{"formula": "AuSiP", "sg": "R3m", "xc": "the study of doping limits (r²SCAN+rVV10, against HSE06's band edges)", "p-type Fermi-level pinning energy above the valence-band maximum [eV]": 0.44, "max(n-type doping limit below CBM, p-type doping limit above VBM) [eV]": 0.44}
{"formula": "Zr2V3Si4(301) surface", "sg": "Pnma", "xc": "r2SCAN", "surface energy per unit area [J/m²]": 2.38}
{"formula": "ScAl7N8", "sg": "Cm", "case": "neutral N vacancy (V_N), N-rich limit", "xc": "r2SCAN", "E_f [eV]": 5.15}
{"formula": "AlSiTe", "sg": "R-3m", "xc": "HSE06", "hole Fermi surface complexity factor (HSE06)": 2.1, "smallest principal hole effective mass (HSE06) [m₀]": 0.23, "HSE06 hole effective mass along the heaviest direction [m₀]": 1.68, "HSE06 minimum direct VB1–VB2 splitting near the VBM [eV]": 0.55, "assured HSE06 complexity factor for holes": 2.1, "assured valence-band density of states effective mass at the HSE06 level [m₀]": 0.91}
{"formula": "BaTm2ZnO5", "sg": "Pnma", "xc": "HSE06", "remark": "4f levels left out", "calculated E_gap [eV]": 4.75}
{"formula": "Ca7Pd8GeTe8O48", "sg": "P3", "xc": "r2SCAN", "formation energy from the elements [eV/atom]": -1.43}
{"formula": "Ca3Pd4As4", "sg": "Pmmm", "xc": "r2SCAN", "magnetic moment per atom [μB/atom]": 0.00}
{"formula": "LiErW2O8", "sg": "P2/c", "xc": "r2SCAN", "remark": "4f levels left out", "calculated E_gap [eV]": 4.01}
{"formula": "LiCuP", "sg": "C2/m", "xc": "r2SCAN", "G-modulus [GPa]": 37, "Young's modulus [GPa]": 95}
{"formula": "barium indium tantalate", "sg": "Fm-3m", "xc": "HSE06", "electron Fermi-surface complexity factor calculated with the HSE06 hybrid functional": 2.5, "HSE06 electron effective mass along the lightest direction [m₀]": 3.15, "maximum eigenvalue of the electron effective mass tensor at the HSE06 level [m₀]": 3.15, "minimum vertical separation between the two lowest conduction bands near the CBM (HSE06) [eV]": 0.00, "assured electron Fermi-surface complexity factor N_v*K* at the HSE06 level": 2, "assured electron DOS mass m_de calculated with the HSE06 hybrid functional [m₀]": 4.13}
{"formula": "ScPt5Si", "sg": "P4/mmm", "case": "neutral Si vacancy (V_Si)", "xc": "r2SCAN", "change in net magnetic moment per vacancy [μ_B]": 0.00}
{"formula": "X2-yttrium monosilicate", "case": "neutral O vacancy (V_O), O-rich limit", "xc": "r2SCAN", "E_f [eV]": 6.22}
{"formula": "CaMgS2", "sg": "R-3m", "xc": "G0W0@r²SCAN, before the exciton", "calculated G0W0 band gap without excitonic effects [eV]": 4.80}
{"formula": "sodium zinc orthosilicate", "sg": "Pc", "xc": "r2SCAN", "density [g/cc]": 3.39, "energy relative to competing phases [meV/atom]": -19, "crystal binding energy relative to isolated atoms [eV/atom]": 4.80, "experiment": "density = 3.4 g/cm³ (single crystal)"}
{"formula": "hafnium monosilicide", "sg": "Cmcm", "xc": "r2SCAN", "average volume per atom [Å3/atom]": 16.9, "experiment": "HfSi (Pnma): volume = 16.97 Å³/atom (diffraction)"}
{"formula": "lanthanum vanadate", "sg": "I4_1/a", "xc": "HSE06", "formation energy from the elements [eV/atom]": -3.12}
{"formula": "Zr2Nb3Re(12-32) surface", "sg": "R-3m", "xc": "r2SCAN", "surface energy per unit area [J/m²]": 2.47}
{"formula": "Mo16Ni31Ru", "sg": "Fmm2", "xc": "r2SCAN", "magnetic moment per atom [μB/atom]": 0.00}
{"formula": "scheelite zirconium germanate", "xc": "HSE06 with spin-orbit coupling where it matters, over all directions", "m_e* [m₀]": 1.10}
{"formula": "KPtN", "sg": "P4_2/mmc", "xc": "r2SCAN", "density [g/cc]": 6.68, "energy relative to competing phases [meV/atom]": 89, "crystal binding energy relative to isolated atoms [eV/atom]": 3.96, "DOS(E_F) [per eV per atom]": 0.22}
{"formula": "NaSr7Rh8Te8O48", "sg": "C2", "xc": "r2SCAN", "G-modulus [GPa]": 40, "Young's modulus [GPa]": 106}
{"formula": "MgB2C2", "sg": "Cmce", "xc": "r²SCAN+rVV10", "average volume per atom [Å3/atom]": 9.5}
{"formula": "Lu2Ir3Si5", "sg": "Ibam", "xc": "r2SCAN", "density [g/cc]": 10.99, "energy relative to competing phases [meV/atom]": -18, "crystal binding energy relative to isolated atoms [eV/atom]": 6.32, "DOS(E_F) [per eV per atom]": 0.31}
{"formula": "yttrium thiophosphate", "sg": "P-1", "xc": "rev-vdW-DF2", "formation energy from the elements [eV/atom]": -1.10}